## monoclinic Gd(OH)₃ [#4], compare: structure
DFT-PBE results
equilibrium volume V_0 (GGA-PBE): 9.74 A^3/atom
PBE formation energy: -1.883 eV/atom
highest PBE-calculated magnetic moment on any atom: 6.84 Bohr magnetons
measured: Gd(OH)3 (P63/m): volume = 9.00 Å³/atom (diffraction)

## ScIBr2 [C2/m]
DFT-HSE06 results
computed band-gap energy: 3.5 eV

## tetragonal Hf₂Ge [#140]
DFT-r2SCAN results
net magnetic moment μ: 0.0 μB per atom

## hexagonal MgCoNi₂B₂ [#180]
DFT-r2SCAN results
density: 6.31 g/cm^3
decomposition energy (negative if stable): 12 meV per atom
cohesive energy of the solid: 5.00 eV/atom
density of states at the Fermi energy: 0.18 per eV per atom

## cubic Sr₂NF [#227]
DFT-r2SCAN results
computed band-gap energy: 1.8 eV

## KCr5Te8 [C2/m]
DFT-r2SCAN results
net magnetic moment μ: 1.1 μB per atom

## tetragonal Cs₂HgCoCl₆ [#139]
r2SCAN+rVV10 results
formation enthalpy: -1.6 eV/atom

## cubic perovskite RbPbF₃
r2SCAN with spin-orbit coupling results
valence-band-edge spin splitting calculated with r²SCAN: 0.000 meV
Rashba parameter at the VBM (r2SCAN): 0.00 eV Å
r²SCAN spin-splitting energy ΔE at the CBM: 0.000 meV
CBM Rashba splitting parameter calculated with r²SCAN: 0.00 eV Å
valley splitting Δ_v of the valence band edge at the r²SCAN level: 0.000 meV

## tetragonal KMnCl₃ [#140]
r2SCAN+U+rVV10 fit to orders, mean field results
mean-field Néel temperature T_N from energy mapping: 137 K

## Na2PuF6 [Immm]
DFT-r2SCAN results
density: 5.50 g/cm^3
decomposition energy (negative if stable): 7 meV per atom
cohesive energy of the solid: 4.73 eV/atom

## triclinic TlPdSb₂O₈ [#2]
DFT-r2SCAN results
density: 7.75 g/cm^3
decomposition energy (negative if stable): 42 meV per atom
cohesive energy of the solid: 3.95 eV/atom

## trigonal Ca₂Mg₃CdN₄ [#156]
r2SCAN+rVV10 results
formation enthalpy: -0.8 eV/atom